{"formula": "Tl₆Sb₅Bi", "sg": "P4̄m2", "xc": "GGA-PBEsol", "remark": "doubtful: it includes the strain energy of another functional's geometry", "formation enthalpy [eV per atom]": 0.20}
{"formula": "anti-Ruddlesden-Popper Sr₄P₂O", "sg": "I4/mmm", "xc": "GGA-PBEsol", "formation enthalpy [eV per atom]": -1.59}
{"formula": "SnMoTe₄", "sg": "P2/m", "xc": "DFT-LDA", "remark": "doubtful: it includes the strain energy of another functional's geometry", "formation enthalpy [eV per atom]": -0.08}
{"formula": "Ni3FeSi4", "sg": "R3", "xc": "MACE-MPA-0 (machine-learned potential)", "formation enthalpy [eV per atom]": -0.50}
{"formula": "GeSi₅C₅Sn", "sg": "P3m1", "xc": "GGA-PBE", "remark": "doubtful: it includes the strain energy of another functional's geometry", "formation enthalpy [eV per atom]": -0.06}
{"formula": "Na₆ZnS₄", "sg": "P6₃mc", "xc": "r2SCAN+D3(BJ)", "remark": "doubtful: it includes the strain energy of another functional's geometry", "formation enthalpy [eV per atom]": -1.32}
{"formula": "TiSi₅C₆", "sg": "P3m1", "xc": "r²SCAN", "remark": "doubtful: it includes the strain energy of another functional's geometry", "formation enthalpy [eV per atom]": -0.31}
{"formula": "MgCdZn₂Te₄", "sg": "P3m1", "xc": "GGA-PBE", "formation enthalpy [eV per atom]": -0.54}
{"formula": "La2Pd4Ga3Al3", "sg": "P6/mmm", "xc": "r²SCAN", "remark": "doubtful: it includes the strain energy of another functional's geometry", "formation enthalpy [eV per atom]": -0.85}
{"formula": "CrFeSb₂", "sg": "P3̄m1", "xc": "DFT-LDA", "remark": "doubtful: it includes the strain energy of another functional's geometry", "formation enthalpy [eV per atom]": 0.30}
{"formula": "cubic GaN", "xc": "PET-OMAD-S (machine-learned potential)", "formation enthalpy [eV per atom]": -0.61, "experiment": "GaN (P63mc): formation enthalpy -130 kJ/mol (a quantity whose measured values have been debated)"}
{"formula": "Ga₃LuO₆", "sg": "R3", "xc": "GGA-PBE", "remark": "doubtful", "formation enthalpy [eV per atom]": -2.24}
{"formula": "Hf₂ZrGeO₈", "sg": "P2", "xc": "SCAN", "remark": "doubtful: it includes the strain energy of another functional's geometry", "formation enthalpy [eV per atom]": -3.30}
{"formula": "TiReSe4", "sg": "P-6m2", "xc": "SevenNet-l3i5 (machine-learned potential)", "remark": "doubtful: it includes the strain energy of another functional's geometry", "formation enthalpy [eV per atom]": -0.54}
{"formula": "beta-BiI", "sg": "C2/m", "xc": "SCAN", "remark": "doubtful: it includes the strain energy of another functional's geometry", "formation enthalpy [eV per atom]": -0.38, "experiment": "formation enthalpy -13.33 kcal/mol (298 K)"}
{"formula": "TaMoSTe3", "sg": "P3m1", "xc": "rev-vdW-DF2", "formation enthalpy [eV per atom]": -0.49}
{"formula": "gamma-Si₃N₄", "xc": "GGA-PBEsol", "formation enthalpy [eV per atom]": -1.18, "experiment": "formation enthalpy -776 kJ/mol, or -1.149 eV/atom (powder, oxide melt drop solution calorimetry)"}
{"formula": "BaCaZr2O6", "sg": "Fm-3m", "xc": "MACE-MPA-0 (machine-learned potential)", "formation enthalpy [eV per atom]": -3.30}
{"formula": "Al₂Si₂O₇", "sg": "C2/c", "xc": "TPSS", "remark": "doubtful: it includes the strain energy of another functional's geometry", "formation enthalpy [eV per atom]": -2.98, "experiment": "Al2Si2O7 (metakaolinite): formation enthalpy -792.7 kcal/mol (298 K)"}
{"formula": "Ta₃IrO₈", "sg": "P2/m", "xc": "DFT-LDA", "formation enthalpy [eV per atom]": -2.65}
{"formula": "LaPd₂Sb₂", "sg": "P4/nmm", "xc": "LAK", "remark": "doubtful: it includes the strain energy of another functional's geometry", "formation enthalpy [eV per atom]": -0.83}
{"formula": "PbSi₄CGe₄", "sg": "Cm", "xc": "GGA-PBEsol", "formation enthalpy [eV per atom]": 0.27}
{"formula": "Sr₂TiSnO₆", "sg": "P4/m", "xc": "GGA-PBEsol", "formation enthalpy [eV per atom]": -2.80}
{"formula": "Pb2CGe", "sg": "Pmn21", "xc": "PBE+D3", "remark": "doubtful: it includes the strain energy of another functional's geometry", "formation enthalpy [eV per atom]": 0.96}